Simulation summary

Within r²SCAN+rVV10, Fe2ON (Cm, #8) is found to have an atomic volume of 11.2 Å^3/atom. Sr2ThHfO6 (R3, #146) was studied in PBE0, where its atomic volume equals 15.5 Å^3/atom. Within PBE, Mg3FeGe2 (Cmmm, #65) is found to have an atomic volume of 20.2 Å^3/atom. Within PBE, aluminium metaborate (C2, #5) is found to have an atomic volume of 19.6 Å^3/atom. When MnGeO3 (Pbca) is measured, the volume is 12.20 Å³/atom (diffraction). Within r²SCAN+U, manganese metagermanate (C2/c, #15) is found to have an atomic volume of 11.9 Å^3/atom. Within r²SCAN+rVV10, CsBa3PbBi (Pmc21, #26) is found to have an atomic volume of 46.1 Å^3/atom. TaFeRuAl (F-43m, #216) was studied in r²SCAN, where its atomic volume equals 13.7 Å^3/atom. Within r²SCAN, Al2Si2O7 (P-1, #2) (treated as non-magnetic) is found to have an atomic volume of 10.4 Å^3/atom. Within r²SCAN, TlSrF3 (P4/nmm, #129) is found to have an atomic volume of 19.1 Å^3/atom. Within r²SCANh, monoclinic hafnium molybdate (C2/c, #15) is found to have an atomic volume of 12.8 Å^3/atom. Within r²SCAN, full-Heusler Co2TaSi is found to have an atomic volume of 12.5 Å^3/atom. Co2VO4(AsO4) (Amm2, #38) was studied in r²SCAN+U, where its atomic volume equals 11.6 Å^3/atom. Within r²SCAN, Ru3SnGeS2 (R-3m, #166) is found to have an atomic volume of 16.8 Å^3/atom. Within r²SCAN, RbIF8 (Amm2, #38) is found to have an atomic volume of 15.4 Å^3/atom. KRh2Te2 (I4/mmm, #139) (treated as non-magnetic) was studied in r²SCAN+rVV10, where its atomic volume equals 24.4 Å^3/atom. As measured, ZrIrSn (P-62m) has a volume of 18.88 Å³/atom (diffraction). Within r²SCAN, ZrIrSn (P-62m, #189) is found to have an atomic volume of 19.3 Å^3/atom. LiMn5Ge2 (I-42d, #122) was studied in r²SCAN, where its atomic volume equals 13.9 Å^3/atom. Within PBE, Gd7O3N5 (R3m, #160) is found to have an atomic volume of 16.2 Å^3/atom. Within r²SCAN+rVV10, NiCoV2O6 (P1, #1) is found to have an atomic volume of 9.6 Å^3/atom. Sc2InGa (Cmcm, #63) was studied in r²SCAN, where its atomic volume equals 21.2 Å^3/atom. BaCuScS3 (Cmcm, #63) was studied in r²SCAN, where its atomic volume equals 21.3 Å^3/atom. Bi3O4Br2 (Cmmm, #65) was studied in r²SCAN+rVV10, where its atomic volume equals 18.4 Å^3/atom. In experiments on CsNaS (P4/nmm), the volume is 30.43 Å³/atom (diffraction). Within PBE, CsNaS (P4/nmm, #129) is found to have an atomic volume of 31.1 Å^3/atom. LaTh2O4N (R3m, #160) was studied in r²SCAN, where its atomic volume equals 15.8 Å^3/atom. LuNiP (Pnma, #62) was studied in r²SCAN, where its atomic volume equals 15.0 Å^3/atom. Within r²SCAN+U, Sr2MnCrO6 (I4/mmm, #139) is found to have an atomic volume of 11.1 Å^3/atom. Within r²SCAN, Hg2NiWO6 (R3, #146) is found to have an atomic volume of 14.3 Å^3/atom. (SF2)(SOF2) (P1, #1) was studied in r²SCAN+D4, where its atomic volume equals 16.9 Å^3/atom. Within r²SCANh, NaAlS2 (I4/mcm, #140) is found to have an atomic volume of 19.9 Å^3/atom. Within r²SCAN, BeB2O4 (Pm, #6) is found to have an atomic volume of 7.0 Å^3/atom. Within r²SCAN+rVV10, Pd2Se3Cl (P-1, #2) is found to have an atomic volume of 21.9 Å^3/atom. When BaAg2GeSe4 (I222) is measured, the volume is 26.44 Å³/atom (diffraction). Within r²SCAN+rVV10, BaAg2GeSe4 (I222) is found to have an atomic volume of 26.4 Å^3/atom.